First-principles data

When monoclinic ordered Zr₀.₅Ti₀.₅Se₂ (P2/m) (uniaxially strained by -2% along [010]) is calculated with optB88-vdW, the D(E) averaged from about 0.2 eV below to about 0.2 eV above E_F is 0.212 states/eV per atom.

When SrBe2P2 (I4/mmm) is calculated with PBEsol (remark: doubtful), the hole effective mass m_h* harmonically averaged over directions is 0.193 m_e.

When Rb2CdO2 (Ibam) is calculated with r²SCAN (remark: doubtful), the hole effective mass m_h* harmonically averaged over directions is 2.996 m_e.

When Sn3SbO4F3 (R3) is calculated with r2SCAN+rVV10, the calculated band gap E_g is 2.73 eV.

When rhombohedral CuGaSi₂O₆ (R32) is calculated with SevenNet-0 (machine-learned potential), the V/N is 8.8 Å³ per atom.

When CsK3Cl4 (Cmmm) (+4.5% biaxial strain in the (010) plane) is calculated with PBEsol, the lowest optical-branch frequency at the BZ center (negative for an imaginary mode) is 42.05 cm-1.

We ran MS-PBEl on tetragonal Rh₅Ru (P4/mmm) and found that its D(E) averaged from about 0.2 eV below to about 0.2 eV above E_F is 1.094 states/eV per atom.

We ran r²SCAN on cubic WPdNi₄ (F-43m) (remark: without LO-TO splitting) and found that its highest phonon wavenumber at q = 0 (without LO–TO splitting) is 449 cm-1.

When ScIn2S4Br (C2/m) (on the lattice of ScBi2S4Br) is calculated with PBEsol (remark: doubtful: it relaxed to a cell whose proportions differ from the given one's by over 8%), the D(E) averaged from about 0.2 eV below to about 0.2 eV above E_F is 0.129 states/eV per atom.

We ran r²SCAN on tetragonal ordered CaS₀.₅Se₀.₅ (P4/mmm) (biaxially strained by -1.5% in the (001) plane) and found that its cell parameter a is 4.059 angstrom, its c-axis length is 5.858 angstrom, its ρ is 3.289 g/cc, its avg. NN distance r_NN is 2.870 angstrom, its shortest center-to-vertex distance in the Ca coordination polyhedron is 2.870 angstrom and its maximum first-shell Ca–neighbour separation r_max is 2.929 angstrom.

We ran PBEsol on Pd4GeSi (P4/mmm) and found that its D(E) averaged from about 0.2 eV below to about 0.2 eV above E_F is 0.312 states/eV per atom, its shear modulus (VRH average) is 47.87 GPa, its Hill Young's modulus E_H is 131.3 GPa, its C11 is 222.5 GPa, its C12 is 175.4 GPa and its C13 is 130.8 GPa.

When tetragonal BaCdAl (I4/mmm) (constrained to the BaMgAl lattice) is calculated with HSE06, the calculated band gap E_g is 0.00 eV.

When rhombohedral TiSn₃S₇Se (R3m) is calculated with PET-OMat-S (machine-learned potential), the C44 is 23.16 GPa, the Poisson's ratio from the Hill-averaged bulk and shear moduli is 0.244, the isotropic aggregate V_P is 4.073 km s⁻¹, the transverse acoustic velocity v_T in polycrystalline form is 2.371 km s⁻¹ and the θ_D from the mean sound velocity is 272.1 K.

We ran SCAN on cubic Hf₄N (Pm-3m) and found that its V/N is 17.6 Å³ per atom.

We ran PBEsol on tetragonal Ag₂ZnPbTe₄ (I-42m) (remark: without LO-TO splitting) and found that its highest phonon wavenumber at q = 0 (without LO–TO splitting) is 182 cm-1.

We ran r²SCAN on LiCuGa2Se4 (I-4) (-0.75% uniaxial strain along [110]) (remark: without LO-TO splitting) and found that its highest phonon wavenumber at q = 0 (without LO–TO splitting) is 371 cm-1.

When rhombohedral Zr₂AlN (R-3m) (constrained to the Zr₂InN lattice) is calculated with HSE06 (remark: without LO-TO splitting), the highest phonon wavenumber at q = 0 (without LO–TO splitting) is 500 cm-1.

When rhombohedral Bi₂CrAlO₆ (R3) is calculated with SevenNet-l3i5 (machine-learned potential), the bulk modulus K is 119 GPa.

We ran PBEsol on orthorhombic CdYAl₄ (Immm) and found that its bulk modulus K is 75 GPa.

We ran TM on B2 CoGa and found that its calculated band gap E_g is 0.00 eV.

When CoSi (Pnma) is calculated with optB88-vdW, the D(E) averaged from about 0.2 eV below to about 0.2 eV above E_F is 0.584 states/eV per atom.

When tetragonal CaAu₂Ag₂ (I4/mmm) is calculated with optB88-vdW, the V/N is 22.0 Å³ per atom.

We ran r²SCAN on MgY3N (Pm-3m) (+3% biaxial strain in the (001) plane, other dimensions held) (remark: without LO-TO splitting) and found that its highest phonon wavenumber at q = 0 (without LO–TO splitting) is 321 cm-1.

When monoclinic ordered Hf₂Ta₀.₅Nb₀.₅C₃ (C2/m) is calculated with WC, the calculated band gap E_g is 0.00 eV.

When Nb2Mo3 (R-3m) (at 6 GPa) is calculated with PBEsol+DMFT, the largest long-lived d-shell local moment in the paramagnetic state is 0.088 μ_B, the maximum equal-time d-shell moment is 1.750 μ_B and the quasiparticle mass renormalisation is 1.089.

We ran WC on cubic CeAu₂Cd (Fm-3m) (remark: doubtful: the average over energy may be far from the value at the Fermi level itself, and can even change the other way) and found that its D(E) averaged from about 0.2 eV below to about 0.2 eV above E_F is 1.786 states/eV per atom.

We ran PBEsol+SOC on CdAs2 (I4122) and found that its calculated band gap E_g is 0.17 eV. As measured, CdAs2 (I4122) has a band gap of 1.0 eV (298 K).

When trigonal MoCl₆ (P-31m) (under an applied pressure of 1 GPa) is calculated with PET-OMAD-S+D3(BJ) (machine-learned potential), the lowest optical-branch frequency at the BZ center (negative for an imaginary mode) is 89.77 cm-1.

When Zr2N (P42/mnm) is calculated with HISS, the calculated band gap E_g is 0.00 eV.

We ran PET-OMAD-S (machine-learned potential) on tetragonal La₃AuZn₂ (P4/mmm) (remark: doubtful: it relaxed to a cell whose proportions differ from the given one's by over 8%) and found that its C44 is 21.76 GPa, its Poisson's ratio from the Hill-averaged bulk and shear moduli is 0.385, its isotropic aggregate V_P is 2.974 km s⁻¹, its transverse acoustic velocity v_T in polycrystalline form is 1.285 km s⁻¹ and its θ_D from the mean sound velocity is 147.6 K.

We ran PBEsol on trigonal Ag₃PO₄ (P-3m1) (uniaxially strained by +0.5% along [11-20]) and found that its V/N is 13.5 Å³ per atom. When unstrained Ag3PO4 (P-43n) is measured, the volume is 13.68 Å³/atom (diffraction).

We ran MS2 on MoSi (Pm-3m) and found that its E_f is 0.03 eV atom⁻¹.